We ran GGA-PBEsol on Ca₃Al₂Ge₂ (Immm) and found that its ρph(300 K) along the most conductive axis is 26.14 uOhm cm, its ratio of the resistivity along the least conductive direction to that along the most conductive is 10.83, its Ziman resistivity ρe-ph at T = 77 K is 6.69 uOhm cm, its phonon-limited (1/ρ)(dρ/dT) at T = 300 K is 0.36 % per K, its Drude transport lifetime τtr at T = 300 K is 16.9 fs and its plasma frequency (PBEsol) is 2.61 eV.
We ran r²SCAN on shandite (Ni₃Pb₂S₂) and found that its average volume per atom is 17.8 Å3/atom. In experiments on Ni3Pb2S2 (R-3m), the volume is 17.51 Å³/atom (diffraction).